Computed values

[r2SCAN] Ta2Nb2AsP3 (space group Cm): lattice parameter along the a axis = 11.99 Å, lattice constant b = 3.369 Å, c-axis length = 6.700 Å
[PBE] GaAlP2 (space group P3m1): lattice parameter along the a axis = 3.884 Å, c-axis length = 12.77 Å, crystal density = 3.158 g cm⁻³, ⟨d_NN⟩ = 2.381 Å, minimum distance between any two atoms = 2.379 Å
[PBE+D3(BJ)] WVS2Se2 (space group P3m1): lattice parameter along the a axis = 3.214 Å, c-axis length = 12.24 Å
[PBEsol] PbSi3 (space group R3m), Si-site Al (Al(Si)) (next to 3 Pb and 1 Si), 1/21 substitution: lattice parameter along the a axis = 4.056 Å, c-axis length = 20.51 Å, ⟨d⟩ from the doped site to its 4 NNs = 2.564 Å, relative change in volume per atom = 0.239 %
[r2SCAN] ThSc3As4 (space group Pm-3m), Th-site La (La(Th)), 1/4 substitution: lattice parameter along the a axis = 5.686 Å, ⟨d⟩ from the doped site to its 6 NNs = 2.857 Å, relative change in volume per atom = 0.331 %
[PBEsol] SiGe (space group Cm), Bi substituting for Ge (site 2 of 6), 5.56% Bi: lattice parameter along the a axis = 9.631 Å, lattice constant b = 3.951 Å, c-axis length = 15.27 Å, ⟨d⟩ from the doped site to its 4 NNs = 2.667 Å, relative change in volume per atom = 2.056 %
[PBEsol] TaWS4, freestanding sheet: lattice parameter along the a axis = 3.232 Å, lattice constant b = 5.607 Å, ⟨d_NN⟩ = 2.415 Å, thickness excluding van der Waals radii = 3.126 Å, average distance from Ta to its 6 nearest neighbors = 2.443 Å
[PBEsol] Y3Sc2InN6 (space group Pmm2), O substituting for N (site 6 of 6), 8.33% O: lattice parameter along the a axis = 3.315 Å, lattice constant b = 4.741 Å, c-axis length = 9.885 Å, ⟨d⟩ from the doped site to its 6 NNs = 2.389 Å, relative change in volume per atom = -0.564 %
[PBE] Mg2Hg2SeTe3 (space group Pmm2), Te-site Sb (Sb(Te)) (site 2 of 2), 8.33% Sb-doped: lattice parameter along the a axis = 4.551 Å, lattice constant b = 9.213 Å, c-axis length = 6.434 Å, ⟨d⟩ from the doped site to its 4 NNs = 2.779 Å, relative change in volume per atom = -0.139 %
[PBE] LiH2N (space group C2): lattice parameter along the a axis = 7.081 Å, lattice constant b = 10.36 Å, c-axis length = 5.007 Å
[PBEsol] AlGaCl6, sheet: lattice parameter along the a axis = 5.983 Å, thickness excluding van der Waals radii = 2.696 Å
[rev-vdW-DF2] MoSeTe (space group P-6m2), Se-site Cl (Cl(Se)), 1/8 substitution: lattice parameter along the a axis = 3.424 Å, c-axis length = 13.48 Å, ⟨d⟩ from the doped site to its 3 NNs = 2.545 Å, relative change in volume per atom = 0.049 %
[r2SCAN] ZnCl2 (space group Pna2_1): lattice parameter along the a axis = 6.417 Å, lattice constant b = 7.696 Å, c-axis length = 6.133 Å, crystal density = 2.988 g cm⁻³, ⟨d_NN⟩ = 2.273 Å, average distance from Zn to its 4 nearest neighbors = 2.275 Å [observed: a = 6.443, b = 7.693, c = 6.125 Å (X-ray diffraction, on the paper's own axes), density 2.98 g/cm³ (δ, calculated from lattice parameters)]
[PBEsol] Cu2GaAlO4 (space group Pnnm): lattice parameter along the a axis = 5.054 Å, lattice constant b = 11.36 Å, c-axis length = 2.910 Å, crystal density = 5.723 g cm⁻³, ⟨d_NN⟩ = 1.874 Å, minimum distance between any two atoms = 1.849 Å
[PBE+D3(BJ)] HfSnS4 (space group P2/m), Hf-site Sc (Sc(Hf)), (100) biaxial strain ε = +1.5% ({0001} in hexagonal indices), substitution fraction 1/4: lattice parameter along the a axis = 5.597 Å, lattice constant b = 3.679 Å, c-axis length = 6.454 Å, ⟨d⟩ from the doped site to its 6 NNs = 2.586 Å, relative change in volume per atom = -2.304 %
[r2SCAN] SiGeO4 (space group P2_1): lattice parameter along the a axis = 4.950 Å, lattice constant b = 8.368 Å, c-axis length = 5.097 Å, crystal density = 2.961 g cm⁻³, ⟨d_NN⟩ = 1.632 Å, lattice angle β of the conventional cell = 118.9 deg
[PBEsol] MgGeO3 (space group C2/m): lattice parameter along the a axis = 12.68 Å, lattice constant b = 3.046 Å, c-axis length = 5.819 Å, crystal density = 4.375 g cm⁻³, ⟨d_NN⟩ = 1.817 Å, lattice angle β of the conventional cell = 101.8 deg [observed: MgGeO3 (ilmenite, R-3): density 4.97 g/cm³]
[PBE+D3(BJ)] SbSI (space group Pnma), As substituting for S, 1 in 8: lattice parameter along the a axis = 8.487 Å, lattice constant b = 4.036 Å, c-axis length = 10.18 Å, ⟨d⟩ from the doped site to its 3 NNs = 2.741 Å, relative change in volume per atom = 0.809 %
[PBEsol] 4H-GeC (space group P6_3mc), (0001) biaxial strain, ε_∥ = -2%: lattice parameter along the a axis = 3.157 Å, c-axis length = 10.62 Å
[PBE+D3(BJ)] InGaS2 (space group P-6m2): lattice parameter along the a axis = 3.729 Å, c-axis length = 15.78 Å
[PBE+D3(BJ)] 3R-WS2 (space group R3m), S-site Sb (Sb(S)) (site 1 of 2), 7.14% Sb-doped: lattice parameter along the a axis = 3.184 Å, c-axis length = 18.13 Å, ⟨d⟩ from the doped site to its 3 NNs = 2.730 Å, relative change in volume per atom = 1.714 %
[PBE] W9Ge6Si11Sb (space group Cm): lattice parameter along the a axis = 8.728 Å, lattice constant b = 9.881 Å, c-axis length = 9.897 Å
[PBE+D3(BJ)] BiSbSeTe2 (space group P-1): lattice parameter along the a axis = 4.242 Å, lattice constant b = 7.358 Å, c-axis length = 10.15 Å
[r2SCAN] ScBiAl2O6 (space group R3), Cd substituting for Bi, 1 in 4: lattice parameter along the a axis = 5.207 Å, c-axis length = 13.13 Å, ⟨d⟩ from the doped site to its 6 NNs = 2.375 Å, relative change in volume per atom = -1.214 %